Calculated properties

r2SCAN predicts that calcium gallate (Cmcm, #63) (cell parameters taken from CaIn2O4) (remark: without LO-TO splitting) has a top zone-centre optical mode of 526 1/cm.
r2SCAN predicts that ordered Ba0.5Sr0.5CaGe (Pmn21, #31) has a lowest q = 0 optical phonon frequency ν_opt (minus sign if imaginary) of 57.64 1/cm.
TM gives Pt4SiP (R-3m, #166) an electronic density of states near the Fermi level (within about 0.2 eV) of 0.785 states/eV per atom.
vdW-DF-cx predicts that cubic sodium antimonide (under uniaxial strain of +1% in the [001] direction) has a strain energy of 0.104 meV atom⁻¹ and a uniaxial stress σ (positive in tension) of 0.108 GPa.
PBEsol gives CdGaAlSeS2Te (P1, #1) a conduction-band effective mass of 0.19 m_e.
HSE06 predicts that Zn2CdSe3 (Cmc21, #36) has a theoretical energy gap of 2.10 eV.
PBEsol predicts that Na2LiRhCl6 (R3, #146) (under uniaxial strain of +1.6% in the [0001] direction) has a lowest q = 0 optical phonon frequency ν_opt (minus sign if imaginary) of 58.79 1/cm, a mean clamped-ion dielectric constant of 3.092, a mean long-wavelength refractive index of 1.758 and a signed birefringence (nε − nω) of -0.156.
PBEsol gives NbRuNiCu (Pmmm, #47) a ΔHf of -0.17 eV atom⁻¹.
r2SCAN gives BaCaF2 (R-3m) (-0.8% uniaxial strain along [11-20]) a lowest q = 0 optical phonon frequency ν_opt (minus sign if imaginary) of 108.9 1/cm.
HSE06+D3 gives AuPS2 (Cm, #8) (under uniaxial strain of +0.8% in the [001] direction) a maximum first-shell S–neighbour separation r_max of 2.103 Å and an average Poisson strain of -0.239 %.
r²SCAN+D3(BJ) gives HfIr2Ga (I4/mmm, #139) (biaxially strained by -0.8% in the (001) plane) a V/N of 15.3 Å^3/atom.
r²SCAN-L gives Ag4CuGaAs (P4/mmm, #123) an electronic density of states near the Fermi level (within about 0.2 eV) of 0.361 states/eV per atom.
r2SCAN predicts that Li3H3I2ClBr3 (Cm, #8) has a V/N of 25.9 Å^3/atom.
HSE06 predicts that In4NAs2Bi (R3m, #160) has a V/N of 27.0 Å^3/atom.
r2SCAN predicts that Ir3In2Al (P4/mmm, #123) (biaxially strained by +2.4% in the (001) plane) has a lowest q = 0 optical phonon frequency ν_opt (minus sign if imaginary) of 63.21 1/cm.
HSE06+BSE gives rubidium azide (I4/mcm, #140) (cell parameters taken from KN3) a lowest direct exciton binding energy of 2.851 eV and a refractive index at 589 nm including excitonic effects of 1.747.
GFN1-xTB (tight binding) predicts that lead diselenide (Pa-3, #205) has a lowest q = 0 optical phonon frequency ν_opt (minus sign if imaginary) of 37.66 1/cm.
r²SCAN-L predicts that RuPdGe2 (P4/mmm, #123) has an electronic density of states near the Fermi level (within about 0.2 eV) of 0.497 states/eV per atom and a mean carrier speed at the Fermi energy of 4.796 10⁵ m/s.
PBEsol gives hexagonal MnCoGe (P63/mmc) (remark: without LO-TO splitting) a top zone-centre optical mode of 301 1/cm.
r²SCAN+D3(BJ)-ATM predicts that LaHfNbO6 (P-31c, #163) has a ΔHf of -3.50 eV atom⁻¹.
r2SCAN predicts that ZnPd2Cu (Fm-3m, #225) (biaxially strained by +0.8% in the (110) plane) has a lowest q = 0 optical phonon frequency ν_opt (minus sign if imaginary) of 151.8 1/cm.
PBEsol gives Cs2KCu3As2 (R-3m, #166) a mean clamped-ion dielectric constant of 7.259 and a mean long-wavelength refractive index of 2.694.
r²SCAN+rVV10 predicts that Mn2Ga2S5 (P-3m1, #164) (remark: not the ground state) has a V/N of 19.9 Å^3/atom.
PBEsol predicts that ordered Ba0.5Ca0.5AgTeF (P4mm, #99) (at a pressure of 1 GPa) has a static εr of 15.9.
PBEsol gives osmium tetraphosphide (C2221, #20) a lowest q = 0 optical phonon frequency ν_opt (minus sign if imaginary) of 128.7 1/cm.
r2SCAN gives Hg2MnZnS2Se2 (P1) a maximum first-shell Zn–neighbour separation r_max of 2.473 Å.
HSE06 gives LaAgSSe (R-3m, #166) a theoretical energy gap of 2.54 eV.
SevenNet-l3i5 (machine-learned potential) predicts that Pb2AlNbO6 (Fm-3m, #225) ([001]–[110] shear strain: +1.2%) has a strain energy of 0.507 meV atom⁻¹ and a shear stress τ of 1.081 GPa.
In experiments on unstrained CdSnO3 (ilmenite, R-3), the band gap is 3.07 eV. HSE06 predicts that ilmenite-type cadmium metastannate (under uniaxial strain of +1.5% in the [11-20] direction) has a theoretical energy gap of 2.78 eV.
r²SCAN+rVV10 predicts that iron thiogallate (C2/m, #12) (remark: doubtful: a missing or small moment may come from starting with too little spin, or none) has a highest zone-center phonon frequency of the computed cell of 452.6 1/cm.
Experimentally, La2O3 (P-3m1) has a highest zone-centre phonon of 408 cm⁻¹ (single crystal, Raman spectroscopy). PET-OMAD-S (machine-learned potential) gives A-lanthana (remark: doubtful: it relaxed to a cell whose proportions differ from the given one's by over 8%; without LO-TO splitting) a top zone-centre optical mode of 355 1/cm.
PBEsol gives GaAsS4 (I-4) (at 3 GPa) a V/N of 20.6 Å^3/atom.